First-principles data

1. Mn2PtNi9 [P4/mmm]: PBE crystallographic density D_x 9.859 g/cm3, average nearest-neighbor distance 2.528 Å, a 3.600 Å, c 10.83 Å, avg. NN distance at the Mn site (12 neighbors) 2.534 Å
2. BaSrCdAs2 [P3m1]: PBE atomic volume 32.2 Å3/atom
3. ScAu2FeO4 [C2/m], +0.5% (001) biaxial strain: vdW-DF-cx net spin moment 0.00 Bohr magnetons per atom
4. Sn3VS8 [Pmm2]: PBE+D3(BJ) heat of formation -0.38 eV per atom
5. PtGe4STe4 [Cm]: r²SCAN (remark: doubtful: it includes the strain energy of another functional's geometry) heat of formation -0.03 eV per atom
6. YAl3O6 [R3]: PET-OMat-S (machine-learned potential) C44 88.66 GPa
7. Ga2ScAlO6 [P1], +1% biaxial strain in the (100) plane: PBEsol (remark: doubtful) reciprocal of the direction-averaged inverse hole effective mass 3.311 m₀
8. Cs2O [R-3m], -1% (0001) biaxial strain: HSE06@PBE calculated lowest direct bandgap 2.354 eV; vs experiment: unstrained Cs2O (R-3m): smallest direct gap 2.2 eV (powder, 4.2 K, optical absorption)
9. Cr2ZrCN2 [I4mm], -3.6% biaxial strain in the (001) plane, other dimensions held: WC calculated E_gap 0.00 eV
10. ordered YIn1.5Ga0.5P3 [Pmm2], at 4 GPa: PBEsol N(E) within ~0.4 eV of E_F 0.329 states/eV per atom
11. PbAl2HfO6 [R32]: PBEsol crystallographic density D_x 8.553 g/cm3, average nearest-neighbor distance 1.970 Å, a 5.292 Å, c 12.87 Å, avg. NN distance at the Pb site (3 neighbors) 2.389 Å
12. ordered Hg0.8Zn0.2Se0.2Te0.8 [R3m]: PET-OMAD-S (machine-learned potential) atomic volume 32.1 Å3/atom
13. Fe4O3F5 [Amm2]: PBE largest single-site spin moment (m_max) 3.533 μ_B
14. cubic ZrO2 [Fm-3m]: PBE ν (Hill average) 0.310, longitudinal wave speed c_L in a polycrystal 7.817 km/s, transverse elastic wave velocity in the polycrystal 4.105 km/s, θ_D from elastic constants 611.3 K; vs experiment: Poisson's ratio 0.31 (cubic, 298 K); ZrO2 (phase not stated): longitudinal speed of sound 7020 m/s (ceramic, sample density 5.70 g/cm3), transverse speed of sound 3660 m/s (ceramic, sample density 5.70 g/cm3)
15. CoNiCuSn [P2_1/m], [001] axis strained uniaxially by +0.75%: vdW-DF-cx N(E) within ~0.2 eV of E_F 1.010 states/eV per atom, DOS spin polarization near E_F -48.62 %, largest single-site spin moment (m_max) 1.147 μ_B
16. ZrTaSe2Te2 [Cm]: PBE+D3(BJ) N(E) within ~0.4 eV of E_F 0.511 states/eV per atom
17. Ti2TaAl3 [Pmmm], +2% (100) biaxial strain: EAM (force field) (remark: doubtful: it relaxed to a cell whose proportions differ from the given one's by over 8%) strain energy per atom 6.974 meV per atom, mean biaxial stress (tension positive) 3.026 GPa
18. WAsBr, freestanding sheet, +1% in-plane biaxial strain: rev-vdW-DF2 vacuum work function 4.50 eV
19. ordered NiSe0.5Te0.5 [P-3m1], keeping the Cr2SeTe lattice: PW91 DOS spin polarization near E_F -4.74 %, largest single-site spin moment (m_max) 0.857 μ_B
20. Hf3BC2 [I4/mmm], at 12 GPa: PBE a 3.273 Å, c 13.85 Å, crystallographic density D_x 12.76 g/cm3, average nearest-neighbor distance 2.272 Å, d_min(B–first shell) 2.314 Å, first-shell B bond distance (max.) 2.348 Å
21. Cd3Mg3S5Se [P3m1]: MACE-MPA-0 (machine-learned potential) Hill shear modulus 16.13 GPa, Hill-averaged Young's modulus 43.84 GPa, C11 80.30 GPa, C12 40.96 GPa, C13 34.39 GPa, C33 85.24 GPa
22. ordered Sc0.5In0.5N [R-3m], [0001] axis strained by +3%, remaining dimensions unchanged: r²SCAN (remark: without LO-TO splitting) ω_max(Γ) 577 cm-1
23. SnGe2SiO8 [Imm2], at 8 GPa: r²SCAN calculated E_gap 2.97 eV
24. ordered Ga0.625Al0.375N [Cm], [001] axis strained uniaxially by +2%: HSE06@PBE calculated lowest direct bandgap 3.862 eV
25. ordered Hf0.25Zr0.75O2 [P-4m2]: PBEsol calculated E_gap 4.10 eV
26. HfTi2TaSi4 [Pmmm], at 12 GPa: r²SCAN a 3.575 Å, unit-cell edge length b 4.325 Å, c 7.461 Å, crystallographic density D_x 8.170 g/cm3, average nearest-neighbor distance 2.557 Å, d_min(Si–first shell) 2.524 Å
27. La2TiMnS6 [Fm-3m]: MACE-MPA-0 (machine-learned potential) heat of formation -1.38 eV per atom
28. AgCuCl2 [P3m1], at 4 GPa: PBE+D4 (remark: doubtful: it relaxed to a cell whose proportions differ from the given one's by over 8%) atomic volume 19.8 Å3/atom
29. PbGeSiN4 [Pm]: GLLB-SC CBM effective mass 0.26 m₀
30. NaCuS [P4/nmm], +1% (001) biaxial strain: LDA calculated E_gap 0.43 eV
31. anti-NiAs-type NbN: WC N(E) within ~0.2 eV of E_F 0.199 states/eV per atom, average v_F 4.743 10⁵ m/s
32. Cd2AsI [P3m1]: PBE min. optical phonon freq. at Γ (imag. as negative) 30.69 cm-1